Computed values

[MS2] fluorite-type PtSn2: electronic density of states near the Fermi level (within about 0.2 eV) = 0.329 states/eV per atom, average electron speed at the Fermi level = 8.793 10⁵ m/s
[DFT (PBE)] VW [Pm-3m]: electronic density of states near the Fermi level (within about 0.2 eV) = 0.798 states/eV per atom, average electron speed at the Fermi level = 5.748 10⁵ m/s, relative energy vs. the Cmmm polymorph = -13.02 meV/atom
[DFT (PBEsol)] Si5C3 [Cm, monoclinic]: electronic density of states near the Fermi level (within about 0.2 eV) = 0.121 states/eV per atom
[r2SCAN+rVV10] GeSn2C2 [R3m, rhombohedral]: electronic density of states near the Fermi level (within about 0.2 eV) = 0.274 states/eV per atom
[r2SCAN meta-GGA] HfTa2TiSi4 [R3m]: electronic density of states near the Fermi level (within about 0.2 eV) = 0.518 states/eV per atom
[DFT (PBEsol)] intermetallic Zr3Ga2 [P4/mbm, tetragonal], biaxial ε_∥ = -1.5%, (001) plane: electronic density of states near the Fermi level (within about 0.2 eV) = 1.133 states/eV per atom, average in-plane normal stress (+ tensile, − compressive) = -3.188 GPa
[DFT (PBE)] intermetallic MnRuPtCo [P4mm, tetragonal] (remark: not the ground state): electronic density of states near the Fermi level (within about 0.2 eV) = 1.098 states/eV per atom, average electron speed at the Fermi level = 2.694 10⁵ m/s, electron spin polarization in an energy window around E_F = 10.46 %, largest local magnetic moment (spin contribution) = 3.393 μ_B
[vdW-DF-C09] MoReS2Se2 [P3m1, trigonal]: electronic density of states near the Fermi level (within about 0.2 eV) = 0.493 states/eV per atom
[DFT (PBE)] intermetallic PtNiCu2Al4 [Pmmm, orthorhombic], under biaxial strain of -3% in the (001) plane, other dimensions fixed: electronic density of states near the Fermi level (within about 0.2 eV) = 0.239 states/eV per atom, ΔE vs. the undeformed cell = 25.75 meV/atom, average in-plane normal stress (+ tensile, − compressive) = -10.87 GPa
[DFT (PBE)] Ni2PBr [P3m1, trigonal], lattice parameters set to Ni2PCl values: electronic density of states near the Fermi level (within about 0.2 eV) = 0.884 states/eV per atom, average electron speed at the Fermi level = 1.920 10⁵ m/s, electron spin polarization in an energy window around E_F = -50.33 %, largest local magnetic moment (spin contribution) = 0.635 μ_B
[DFT-LDA] intermetallic HfZr [P-6m2, hexagonal], biaxial ε_∥ = +2%, (0001) plane: electronic density of states near the Fermi level (within about 0.2 eV) = 0.886 states/eV per atom, average electron speed at the Fermi level = 3.066 10⁵ m/s, ΔE vs. the undeformed cell = 9.803 meV/atom, average in-plane normal stress (+ tensile, − compressive) = 3.546 GPa
[DFT (PBE)] HfNbS4, sheet, +1% biaxial strain in its plane: electronic density of states near the Fermi level (within about 0.2 eV) = 0.448 states/eV per atom, ΔE vs. the undeformed cell = 1.876 meV/atom, average in-plane stress (tensile positive) = 0.965 N/m
[DFT-LDA] NiAs-type molybdenum mononitride: electronic density of states near the Fermi level (within about 0.2 eV) = 0.793 states/eV per atom, average electron speed at the Fermi level = 3.673 10⁵ m/s
[DFT (PBE)] hafnium tantalum aluminum carbide (HfTaAlC) [P-3m1, trigonal], uniaxial strain ∥ [0001]: -1.2%: electronic density of states near the Fermi level (within about 0.2 eV) = 0.305 states/eV per atom, ΔE vs. the undeformed cell = 1.724 meV/atom, longitudinal stress in uniaxial tension (+) or compression (−) = -2.952 GPa
[DFT (PBE)] ZnCNi3 [Pm-3m, cubic], lattice parameters set to MgCNi3 values: electronic density of states near the Fermi level (within about 0.2 eV) = 0.862 states/eV per atom, largest local magnetic moment (spin contribution) = 0.000 μ_B
[RPBE] WMo3SeTe7, two-dimensional (2D) nanosheet: electronic density of states near the Fermi level (within about 0.2 eV) = 0.286 states/eV per atom
[DFT (PBEsol)] WC-type vanadium carbide, biaxial ε_∥ = -1%, (0001) plane: electronic density of states near the Fermi level (within about 0.2 eV) = 0.910 states/eV per atom, average electron speed at the Fermi level = 2.599 10⁵ m/s, electron spin polarization in an energy window around E_F = -11.92 %, largest local magnetic moment (spin contribution) = 0.433 μ_B, ΔE vs. the undeformed cell = 3.332 meV/atom, average in-plane normal stress (+ tensile, − compressive) = -5.708 GPa
[rev-vdW-DF2] Ga2SeTe2 [R-3m, rhombohedral]: electronic density of states near the Fermi level (within about 0.2 eV) = 0.487 states/eV per atom
[WC] barium chromium antimonide (BaCrSb2) [I4/mmm, tetragonal], at a pressure of 1.5 GPa: electronic density of states near the Fermi level (within about 0.2 eV) = 0.706 states/eV per atom, largest local magnetic moment (spin contribution) = 3.446 μ_B
[DFT-LDA] 3R-NbS2 [R3m]: electronic density of states near the Fermi level (within about 0.2 eV) = 0.838 states/eV per atom, average electron speed at the Fermi level = 2.639 10⁵ m/s
[r2SCAN meta-GGA] cubic double perovskite Sr2MnMoO6 [Fm-3m, cubic]: electronic density of states near the Fermi level (within about 0.2 eV) = 0.325 states/eV per atom, electron spin polarization in an energy window around E_F = 9.04 %
[DFT (PBE)] rhenium nickel arsenide (ReNiAs) [F-43m, cubic], lattice parameters set to ReNiSb values: electronic density of states near the Fermi level (within about 0.2 eV) = 1.408 states/eV per atom, average electron speed at the Fermi level = 2.176 10⁵ m/s, electron spin polarization in an energy window around E_F = -29.13 %, largest local magnetic moment (spin contribution) = 1.359 μ_B
[DFT (PBE)] intermetallic Ag2CuAl [I-4m2, tetragonal]: electronic density of states near the Fermi level (within about 0.2 eV) = 0.318 states/eV per atom, average electron speed at the Fermi level = 10.08 10⁵ m/s
[DFT (PBEsol)] intermetallic ScAu2 [I4/mmm, tetragonal]: electronic density of states near the Fermi level (within about 0.2 eV) = 0.354 states/eV per atom, average electron speed at the Fermi level = 5.750 10⁵ m/s, melting temperature = 1717 K; vs expt.: melting point = 1865 K (polycrystal, high-temperature DTA)
[DFT-LDA] intermetallic GdLaPd4 [F-43m, cubic], biaxial ε_∥ = +2%, (001) plane (remark: doubtful): electronic density of states near the Fermi level (within about 0.2 eV) = 0.553 states/eV per atom, electron spin polarization in an energy window around E_F = -42.99 %
[DFT (PBE)] intermetallic NaMg4Sc [F-43m, cubic], uniaxial strain ∥ [111]: -1.2%: electronic density of states near the Fermi level (within about 0.2 eV) = 0.784 states/eV per atom
[r2SCAN meta-GGA] cadmium tin mercury telluride (CdSnHg2Te4) [Pmmm, orthorhombic]: electronic density of states near the Fermi level (within about 0.2 eV) = 0.309 states/eV per atom
[SCAN] Pt2Pd3Ge2Sn3 [P3m1, trigonal], at a pressure of 4 GPa: electronic density of states near the Fermi level (within about 0.2 eV) = 0.440 states/eV per atom
[PBE+D3(BJ)] ZrTe2 (zirconium ditelluride) [P-3m1, trigonal]: electronic density of states near the Fermi level (within about 0.2 eV) = 0.337 states/eV per atom, average electron speed at the Fermi level = 5.360 10⁵ m/s
[DFT (PBEsol)] Ta2W3 [C2/m]: electronic density of states near the Fermi level (within about 0.2 eV) = 0.521 states/eV per atom
[DFT (PBEsol)] TaSe2, sheet: electronic density of states near the Fermi level (within about 0.2 eV) = 0.605 states/eV per atom, mean 2D Young's modulus = 80.74 N/m
[DFT (PBE)] Pd2RuNiGe2 [P-6m2], at 7.5 GPa: electronic density of states near the Fermi level (within about 0.2 eV) = 0.525 states/eV per atom